Calculated properties

Ta3TeI7 [P63mc]
functional: r2SCAN+D3(BJ)
theoretical electronic band gap: 0.72 eV

Mo2SSeTe2, sheet
functional: r2SCAN+D3(BJ)-ATM
remark: doubtful
ionization potential: 5.35 eV

TiSn4S5Se5, Bi replacing S (site 1 of 5) in a sheet, 1 out of 10
functional: LDA
remark: doubtful
work function Φ: 5.03 eV

Mg3ZnGa4 [#2], neutral Ga antisite on the Mg site (12-fold site), 32-atom cell, chemical potentials of the pure elements
functional: HSE06
remark: doubtful: it includes the strain energy of another functional's geometry
ΔE_f: 0.07 eV

HfTiAsP [#164], (11-20) surface, slab thickness = 3.6 Å
functional: PBEsol
γ_surf: 1.44 J/m^2

Ba5Bi2O2 [C2/m], (010) surface, 5.5 Å film
functional: PBEsol
γ_surf: 0.38 J/m^2

TaCo2Al5 [#139], (100) surface, slab thickness = 7.8 Å
functional: HSE06
density of electronic states g(E) within roughly 0.2 eV on either side of the Fermi level: 0.460 states/eV per atom

TiGaO3 [R3c]
functional: optB88-vdW
remark: doubtful: it includes the strain energy of another functional's geometry
ΔE_f: -2.53 eV atom⁻¹

Sr2NiH5 [#107]
functional: MACE-MPA-0 (machine-learned potential)
bulk modulus K: 45 GPa

MoSi2-type Au2Al, (101) surface, slab thickness = 9.3 Å
functional: HSE06
work function Φ: 4.57 eV

WRu3Si2 [#123], neutral Ru vacancy (13-fold site), 24-atom cell, chemical potentials of the pure elements
functional: PET-OMAD-S (machine-learned potential)
ΔE_f: 2.74 eV

orthorhombic BeSiN2 [Pna21], Cu substituting for Si, 1 in 8
functional: r²SCAN
net spin magnetisation per cell: 3 Bohr magnetons
maximum site-projected spin moment: 0.852 Bohr magnetons

alpha-PbO2-type germanium(IV) oxide [#60], Se replacing O, 1 out of 16
functional: PBEsol
energy of substitution: 6.34 eV

1T-palladium disulfide [#164]
functional: r2SCAN+D3(BJ)
theoretical electronic band gap: 0.00 eV
lab value: PdS2 (Pbca): band gap = 0.7 eV

Hf2Ta3VC6 [#156]
functional: WC
density of electronic states g(E) within roughly 0.4 eV on either side of the Fermi level: 0.306 states/eV per atom

Y3CuGa2Al3 [#189]
functional: PBEsol
frequency of the lowest Γ-point optical mode (negative values denote imaginary frequencies): 116.0 cm⁻¹

Ti3Au4Al [#139], (100) surface, slab thickness = 8.8 Å
functional: r²SCAN
density of electronic states g(E) within roughly 0.2 eV on either side of the Fermi level: 0.732 states/eV per atom
DOS spin polarization near E_F: 24.27 %
maximum site-projected spin moment: 1.138 Bohr magnetons

KReF6 [#225]
functional: TM
magnetic moment: 0.25 μB/atom

zirconium(IV) selenide [#186], sheet, 3 layers thick
functional: LDA (VWN)
theoretical lowest direct band-gap energy E_dir: 0.921 eV
lab value: bulk ZrSe2 (P-3m1): smallest direct gap = 1.61 eV

Zr2TaFe, (110) film, slab thickness of about 9 Å
functional: PBEsol
work function Φ: 3.97 eV

Ta5Sn [#65]
functional: PBEsol
Debye temperature derived from elastic moduli: 263.6 K

CsMnAs [#129]
functional: HSE06
remark: doubtful: the cell's symmetry or starting geometry may have kept it from a lower structure
density of electronic states g(E) within roughly 0.4 eV on either side of the Fermi level: 0.259 states/eV per atom

Hf4TiN5 [#87]
functional: SevenNet-l3i5 (machine-learned potential)
bulk modulus K: 258 GPa

Mg2Ir5CoB2 [P4/mbm], neutral Co vacancy, 40-atom cell
functional: PBEsol
density of electronic states g(E) within roughly 0.4 eV on either side of the Fermi level: 0.626 states/eV per atom
DOS spin polarization near E_F: -21.04 %
net spin magnetisation per cell: 7.354 Bohr magnetons
maximum site-projected spin moment: 1.893 Bohr magnetons

Cs2IrClBr5 [#107], (100) surface, slab thickness = 7.4 Å
functional: LDA
theoretical electronic band gap: 0.00 eV

GeSi3 [#115]
functional: HSEsol
theoretical electronic band gap: 0.99 eV

In2AlGa5Sb2As6 [Fmm2]
functional: HSE06
calculated density: 5.231 g cm⁻³
mean nearest-neighbour distance: 2.526 Å
lattice constant a: 8.336 Å
unit-cell parameter b: 8.340 Å
c-axis lattice parameter: 23.71 Å
average distance from Al to its 4 nearest neighbors: 2.560 Å

VHf2TaC4 [R-3m], neutral V vacancy, 32-atom cell, from the pure elements
functional: PBEsol
ΔE_f: 6.80 eV

Sr3GeN3 [#148], P replacing Ge, 1 out of 6
functional: PBEsol
remark: doubtful: the cell isn't fully relaxed
net spin magnetisation per cell: 0.000 Bohr magnetons
maximum site-projected spin moment: 0.000 Bohr magnetons

LaZnGa3 [#2], neutral Ga vacancy (5-fold site), 30-atom cell, chemical potentials of the pure elements
functional: AM05
remark: doubtful: it includes the strain energy of another functional's geometry
ΔE_f: 1.32 eV

Rb2PdCl3I [#38], (110) surface, slab thickness = 4.1 Å
functional: PBEsol
γ_surf: 0.13 J/m^2

TiAu2Sn [#123], neutral Au vacancy, 32-atom cell, chemical potentials of the pure elements
functional: AM05
remark: doubtful: it includes the strain energy of another functional's geometry
ΔE_f: 1.37 eV